Computed values

trigonal LaBa7Si16 (P-3m1); r2SCAN+rVV10, from the optical spectrum; free-carrier plasma frequency ωp 3.20 eV
cubic Rh3Bi3O11 (Pn-3), gap: HSE06, wavelength: 248, period: 100, width: 30, height: 150; r2SCAN, with independent particles; Re(ñ) of the film at 248 nm 2.86; extinction coefficient κ of the film at a wavelength of 248 nm 1.52
trigonal AlSi8S (P-3m1); rev-vdW-DF2; energy barrier for interlayer sliding 2.00 meV Å⁻²; interlayer sliding barrier (at the harder gap if there are two) 2.00 meV Å⁻²
In3Al2BiSb4 (R3m); r2SCAN+rVV10; E_form -0.16 eV per atom
monoclinic Mg2Bi4NaO4F9 (Cc); HSE06; calculated band gap 4.44 eV
orthorhombic Ba2GeSb2P2 (I2_12_12_1); r2SCANh; calculated band gap 0.75 eV
orthorhombic SrSb4Te6I2 (C222_1); r2SCAN; density 5.16 g/cm3; formation energy ΔEcp relative to the most competing phases 78 meV per atom; cohesive energy of the solid 2.63 eV per atom
orthorhombic CeSr2O4 (Pnma); HSE06; calculated band gap 3.48 eV
CaVO3 (P-1); r2SCAN+U, with HSE06's ε∞; frequency of the highest optical mode at the Γ point (LO–TO splitting included) 846 cm-1; greatest of the three principal refractive indices 2.19
tetragonal ScSiSe (P4/nmm); r2SCAN; total magnetic moment per atom 0.00 μB/atom
Heusler Ru2TiSn (Fm-3m), temperature: 300; PBEsol; 4ph share of the total scattering rate of heat-carrying phonons in a PBEsol phonon BTE calculation at room temperature 4.9 %; Λ50 (PBEsol phonon BTE, 300 K) 28.8 nm
hexagonal Ta6Ba3Si4O26 (P-62m); r2SCAN; compression modulus 111 GPa
orthorhombic PtLa4Se3 (Cmmm); r2SCAN+rVV10; total magnetic moment per atom 0.00 μB/atom
(111)-oriented tetragonal Ga2InLi surface (P4/mmm); r2SCAN; workfunction 3.99 eV
(101)-oriented tetragonal HgAg2GeS4 surface (I-4); r2SCAN+rVV10; surface formation energy 0.44 J/m2
orthorhombic SnCdAg2Se4 (Pmn2_1); Boltzmann equation in r2SCAN; wave-like tunneling fraction of the lattice thermal conductivity at room temperature from the Boltzmann transport equation with r2SCAN 19.81 %; max-to-min anisotropy ratio of the phonon thermal conductivity at room temperature from r²SCAN BTE calculations 1.49; r2SCAN BTE phonon thermal conductivity κph in the direction of poorest heat conduction at room temperature 0.46 W/m-K; mean fractional phonon linewidth at room temperature from r²SCAN Boltzmann transport calculations 6.04 %; κl,avg (300 K, phonon BTE, r2SCAN) 0.59 W/m-K
tetragonal ordered Sn0.375Ge0.5Si0.125 (I-42m); HSE06; calculated band gap 0.53 eV
cubic Pb8AgCs7 (Pa-3); r2SCAN+rVV10; calculated band gap 0.89 eV
hexagonal Bi5Hf3Cs (P6/mmm); r2SCAN; modulus of elasticity in shear 13 GPa; Young's modulus (Y) 33 GPa
Li2Ge2S5 (Pmm2); r2SCAN+D4; total magnetic moment per atom 0.00 μB/atom
MoOs4B5 (P-6m2); r2SCAN; density 14.43 g/cm3; formation energy ΔEcp relative to the most competing phases 78 meV per atom; cohesive energy of the solid 7.14 eV per atom; total density of states (TDOS) at EF 0.22 per eV per atom
orthorhombic Cu2BaO4 (Cmmm), temperature: 300, mass of: Ba, mass: 300.0; Boltzmann equation in r2SCAN, with Ba's mass set to 300; wave-like tunneling fraction of the lattice thermal conductivity at room temperature from the Boltzmann transport equation in r2SCAN with the mass of one element altered 2.30 %; four-phonon contribution to the total scattering rate of heat-carrying phonons at room temperature with one element's mass modified (BTE, r2SCAN) 9.8 %; phonon mean free path at 50% cumulative lattice thermal conductivity at room temperature (BTE, r2SCAN, one element's mass changed) 14.8 nm; BTE-calculated LTC along the a axis at room temperature using r2SCAN with one element assigned a different mass 26.75 W/m-K; phonon thermal conductivity along the b axis at room temperature from r²SCAN Boltzmann transport calculations with the mass of one atomic species modified 4.10 W/m-K; κph ∥ c (300 K, phonon BTE, DFT-r2SCAN, modified mass for one element) 4.80 W/m-K
orthorhombic TcNb3Si8 (C222); r2SCAN; E_form -0.45 eV per atom
SiO2 (P-4); PBEsol; density 1.70 g/cm3; formation energy ΔEcp relative to the most competing phases 21 meV per atom [measured: SiO2 (amorphous, fused silica): density = 2.21 g/cm³ (298 K)]
tetragonal TiZnN2 (P-4m2); G0W0 with spin-orbit coupling; calculated band gap 2.65 eV
AgMg2GaSe4 (I-42m); r2SCAN+rVV10; maximum directional lattice thermal conductivity at room temperature from the Boltzmann transport equation with r2SCAN 2.44 W/m-K
monoclinic HfAl2MgN4 (Pc); HSEsol; E_form -1.50 eV per atom
hexagonal MoO3 (P6_3); HSEsol; calculated smallest direct band-gap energy Eg,dir 3.95 eV; calculated band-gap energy (incl. SOC) 3.62 eV; density 5.03 g/cm3; formation energy ΔEcp relative to the most competing phases 68 meV per atom [measured: MoO3 (Pnma): band gap = 2.8 eV (powder, diffuse reflectance); MoO3 (orthorhombic alpha-MoO3, Pnma): smallest direct gap = 3.2 eV (nanostructure, diffuse reflectance spectroscopy); MoO3 (rhombic, Pnma): density = 4.7 g/cm³]
(120)-oriented orthorhombic Ru2TiO6 surface (P2_12_12); r2SCAN; surface formation energy 1.38 J/m2
orthorhombic Ta2Ba2O7 (Cmcm); HSE06; calculated smallest direct band-gap energy Eg,dir 4.50 eV; calculated band-gap energy (incl. SOC) 4.44 eV; density 7.61 g/cm3; formation energy ΔEcp relative to the most competing phases 5 meV per atom
(332)-oriented cubic Mo2O3 surface (Ia-3); r2SCAN+U; surface formation energy 1.36 J/m2
tetragonal XeCl2 (I4/mmm); r2SCAN; volume 47.5 A^3/atom